First-principles data

Compound; Symmetry; Case; Theory; Remark; Result; measured
Na2LiF3; P-3m1; substitutional Mn on the Li site, 1 out of 4; revPBE; doubtful: the moment doesn't fit the electron count, so bands are partly filled on this k-mesh; "calculated widest gap in the density of states around E_F 3.357 eV; calculated energy of the lowest unoccupied state relative to the highest occupied state 0.000 eV"; -
Ba2OI2; Ibam; neutral I monovacancy, cell size N_atoms = 30; PBE+D3; -; "calculated widest gap in the density of states around E_F 2.657 eV; calculated energy of the lowest unoccupied state relative to the highest occupied state 0.031 eV"; -
ordered Al1.5In0.5O3; R3; -; PBE0@PBE; -; "calculated widest gap in the density of states around E_F 6.239 eV; calculated energy of the lowest unoccupied state relative to the highest occupied state 6.239 eV"; -
WMoS2Se2; P-6m2; neutral Se antisite on the Mo site, cell size N_atoms = 24; GGA-PBE; -; "calculated widest gap in the density of states around E_F 0.208 eV; calculated energy of the lowest unoccupied state relative to the highest occupied state 0.000 eV"; WMoS2Se2 (alloy, P63/mmc): optical gap = 1.74 eV (nanostructure, UV-Vis absorbance)
ScBi2AlO6; R3; neutral O vacancy (next to 1 Al), 30-atom cell; HSE06; doubtful; calculated widest gap in the density of states around E_F 1.742 eV; -
CdInAlO4; Cm; neutral In monovacancy, -1.6% biaxial strain in the (11-20) plane of the ordered structure, 28-atom supercell; HSE06; -; "calculated widest gap in the density of states around E_F 1.563 eV; calculated energy of the lowest unoccupied state relative to the highest occupied state 0.169 eV; total magnetic moment per cell 3 Bohr magnetons; highest spin magnetic moment among all atomic sites 0.490 Bohr magnetons"; -
CdZn5S3Se3; P3m1; P substituting for S (site 2 of 3), 1 in 9; HSE06; doubtful: a missing or small moment may come from starting with too little spin, or none; "calculated widest gap in the density of states around E_F 1.955 eV; total magnetic moment per cell 0.000 Bohr magnetons; highest spin magnetic moment among all atomic sites 0.000 Bohr magnetons"; -
Al6PAs5; P3m1; substitutional Be on the Al site (site 5 of 6), 1 out of 18; PBE+D3(BJ); -; "calculated widest gap in the density of states around E_F 1.194 eV; calculated energy of the lowest unoccupied state relative to the highest occupied state 0.000 eV"; -
SnSiO4; Cmmm; -; mBJ; -; "calculated widest gap in the density of states around E_F 3.686 eV; calculated energy of the lowest unoccupied state relative to the highest occupied state 3.686 eV"; -
Zr3Ge3N8; R3; substitutional C on the N site (next to 3 Ge), 1 out of 16; HSE06; -; "calculated widest gap in the density of states around E_F 2.060 eV; calculated energy of the lowest unoccupied state relative to the highest occupied state 2.060 eV; total magnetic moment per cell 1 Bohr magnetons; highest spin magnetic moment among all atomic sites 0.431 Bohr magnetons"; -
Mo2SeS3; -; In substituting for Mo (next to 4 S and 2 Se) in a sheet, 25% In; PBE+rVV10L; -; "calculated widest gap in the density of states around E_F 0.601 eV; calculated energy of the lowest unoccupied state relative to the highest occupied state 0.000 eV"; -
Zn6S4SeTe; P3m1; -; HSE06@PBE; doubtful; calculated widest gap in the density of states around E_F 1.071 eV; -